First-principles data

Task: estimate the rev-vdW-DF2 result for MgPbO2 (P4/nmm).
Answer: hole conductivity effective mass (directional harmonic mean) 1.074 m₀

Q: What does r²SCAN give for a nanosheet of WSeTe (under an in-plane biaxial strain of +1.5%) (remark: doubtful)?
A: The conduction band minimum below the vacuum level is 3.56 eV.

Q: What does LDA give for LaBiFe$_{2}$O$_{6}$ (R3, no. 146) ((0001) plane strained biaxially by +1.6%)?
A: The magnetic moment is 0.70 μB per atom.

Task: estimate the optB88-vdW result for tetragonal rutile tin dioxide (remark: without LO-TO splitting).
Answer: highest phonon wavenumber at q = 0 (without LO–TO splitting) 715 cm-1
As measured, SnO2 (P42/mnm) has a highest zone-centre phonon of 776 cm⁻¹ (rutile, B2g Raman).

Task: estimate the HSE06@PBE result for ilmenite-type zinc metagermanate (R$\bar{3}$, no. 148) ((10$\bar{1}$0) plane strained biaxially by +1%).
Answer: calculated E$_{gap}$ 3.78 eV

Task: estimate the GGA-PBE result for Mn$_{2}$Fe$_{4}$CdSn (R$\bar{3}$m, no. 166).
Answer: DOS within ~0.2 eV of E$_{F}$ 1.285 states/eV per atom, near-E$_{F}$ spin polarization -41.31 % and highest spin moment of any atom 2.619 Bohr magnetons

Task: estimate the SCAN result for cubic perovskite magnesium titanate.
Answer: calculated E$_{gap}$ 2.34 eV
Experimentally, MgTiO3 (R-3) has a band gap of 3.7 eV (298 K).

Task: estimate the GGA-PBEsol result for magnesium germanium nitride (R3m, no. 160).
Answer: V/N 12.0 Å3/atom

Task: estimate the GGA-PBEsol result for TiNb$_{2}$CN$_{2}$ (Imm2, no. 44) (+0.75% [001] uniaxial strain).
Answer: DOS within ~0.2 eV of E$_{F}$ 0.347 states/eV per atom, energy difference ΔE with respect to the unstrained lattice 0.724 meV per atom and uniaxial stress σ (positive in tension) 2.997 GPa

Task: estimate the GGA-PBEsol result for half-Heusler TbNiSb.
Answer: mass density 9.149 g/cm³, ⟨d$_{NN}$⟩ 2.715 Å, lattice constant a 6.269 Å and average nearest-neighbor distance at the 4-coordinate Tb site 2.715 Å
As measured, it has a = 6.304 Å (powder).

Q: What does GGA-PBEsol give for NaNbSe2 (P63/mmc) (+2.4% biaxial strain in the (0001) plane, other dimensions held) (remark: without LO-TO splitting)?
A: The highest phonon wavenumber at q = 0 (without LO–TO splitting) is 301 cm-1.

Task: estimate the GGA-PBEsol result for a nanosheet of TiPt$_{2}$S$_{2}$Se$_{4}$.
Answer: hole conductivity effective mass (directional harmonic mean) 0.337 m₀

Q: What does HSE give for a nanosheet of ScSbTe$_{3}$?
A: The conduction band minimum below the vacuum level is 4.66 eV.

Q: What does LDA give for PbSn (R$\bar{3}$m, no. 166)?
A: The V/N is 27.3 Å3/atom.

Task: estimate the HSE result for rock-salt lithium chloride (Fm$\bar{3}$m, no. 225).
Answer: calculated minimum direct band gap 7.639 eV
As measured, it has a band gap of 9.5 eV (rock-salt, approximate).

Task: estimate the LDA result for Hf$_{3}$Nb$_{2}$O$_{10}$ (I4/mmm, no. 139).
Answer: DOS within ~0.4 eV of E$_{F}$ 0.545 states/eV per atom

Task: estimate the MACE-MPA-0 (machine-learned potential) result for ordered HfGe$_{0.5}$Si$_{0.5}$O$_{4}$ (Cmmm, no. 65).
Answer: E$_{form}$ -2.89 eV per atom

Q: What does GGA-PBEsol give for Ca$_{2}$TiNbO$_{6}$ (Pmm2, no. 25)?
A: The DOS within ~0.2 eV of E$_{F}$ is 0.209 states/eV per atom.

Task: estimate the GGA-PBEsol result for purple plague (AuAl2) (Fm-3m) (+1% uniaxial strain along [111], other dimensions held).
Answer: lowest zone-center optical phonon frequency (negative if imaginary) 221.7 cm-1

Task: estimate the LDA result for hafnium trisulfide (P2$_{1}$/m, no. 11) ((001) plane strained biaxially by +1.5%).
Answer: V/N 19.5 Å3/atom

Q: What does SevenNet-l3i5+D3(BJ) (machine-learned potential) give for ordered W$_{0.5}$Mo$_{0.5}$S$_{1.75}$Se$_{0.25}$ (P3m1, no. 156) ((0001) plane strained biaxially by -2%)?
A: The V/N is 17.2 Å3/atom.

Task: estimate the GGA-PBEsol result for Li$_{2}$NiIn (F$\bar{4}$3m, no. 216) ((111) plane strained biaxially by +2.4%).
Answer: V/N 14.9 Å3/atom

Task: estimate the GGA-PBE result for Zn2InAl3O8 (Cm).
Answer: lattice constant a 17.27 Å, b-axis length 3.180 Å, unit cell dimension c 5.546 Å, mass density 4.990 g/cm³, ⟨d$_{NN}$⟩ 1.929 Å and angle between the a and c axes of the conventional cell 96.53 degrees

Task: estimate the LDA result for ordered Cd$_{0.2}$Mg$_{0.8}$S$_{0.6}$Se$_{0.4}$ (R3m, no. 160).
Answer: hole conductivity effective mass (directional harmonic mean) 0.566 m₀